Computed values

Within DFT-PBEsol, BaSrTi2O6 (No. 38) is found to have a volume of 12.4 Å³/atom.
As measured, Ta2O5 (Amm2) at ambient pressure has a band gap of 4.0 eV (powder, diffuse reflectance). lambda-Ta2O5 (No. 55) (under 10 GPa pressure) was studied in HSE06@PBE, where its calculated smallest direct gap equals 4.140 eV.
Within PET-OMat-S (machine-learned potential), K3RbSeTe4 (Imm2) (-0.5% biaxial strain in the (001) plane) is found to have a volume of 43.7 Å³/atom.
In2Ga4N3As3 (No. 156) was studied in PET-OMat-S (machine-learned potential), where its volume equals 17.8 Å³/atom.
Within DFT (LDA), orthorhombic Ti3Sn is found to have a volume of 16.9 Å³/atom.
Within DFT-r2SCAN, Sn2Ge2SeTe3 (No. 8) (-1.5% strain applied along the [001] axis) is found to have a longest distance from Ge to its first shell of neighbours of 3.348 Å.
Within DFT-r2SCAN, HfGe2SiO8 (No. 47) (under 7.5 GPa pressure) is found to have a lattice constant a of 2.894 Å, a lattice constant b of 6.306 Å, a lattice constant c of 6.293 Å, a density of 6.939 g/cm³, a mean distance to the nearest neighbour of 1.852 Å and a mean distance from the Ge site to its 6 nearest neighbours of 1.894 Å.
FeSi-type RuSi (No. 198) (-1.5% strain applied along the [111] axis) was studied in PET-OMat-S (machine-learned potential), where its volume equals 13.2 Å³/atom.
BaAg2GeS4 (No. 121) was studied in LAK, where its mean electron mass equals 0.25 m_e.
Within rev-vdW-DF2, ordered W0.5Mo0.5Te2 (No. 187) (remark: doubtful) is found to have a hole mass (harmonic mean over directions) of 1.445 m_e.
Within DFT-r2SCAN, CaVO3 (Cmcm) is found to have a net moment of 0.20 μB/atom.
MnCoPtNi (No. 74) ((001) plane strained biaxially by -3%, remaining dimensions unchanged) was studied in DFT-PBEsol, where its mean distance to the nearest neighbour equals 2.519 Å, its shortest distance from Pt to its first shell of neighbours equals 2.519 Å and its longest distance from Pt to its first shell of neighbours equals 2.565 Å.
In experiments on unstrained ThB12 (fcc, Fm-3m), a = 7.612 Å. ThB12 (No. 225) ((111) plane strained biaxially by -1.2%) was studied in DFT-r2SCAN, where its lattice constant a equals 7.545 Å, its density equals 5.595 g/cm³, its mean distance to the nearest neighbour equals 1.817 Å, its shortest distance from B to its first shell of neighbours equals 1.724 Å, its longest distance from B to its first shell of neighbours equals 1.806 Å and its strain normal to the (111) plane equals 0.283 %.
Ba2NiTl2O6 (No. 41) was studied in PBE+U, where its net moment equals 0.00 μB/atom.
Within DFT-PBEsol, Ru3Cu2NiAl6 (Cmmm) (-3.6% uniaxial strain along [010]) is found to have a density of states within about 0.4 eV of the Fermi level of 0.323 states/eV per atom, an energy relative to the unstrained cell of 15.81 meV/atom and a uniaxial stress, positive in tension of -10.76 GPa.
SnCdO2 (No. 39) was studied in DFT (LDA) (remark: doubtful: the gap is so narrow that the bands may be crossed or inverted), where its calculated smallest direct gap equals 0.759 eV.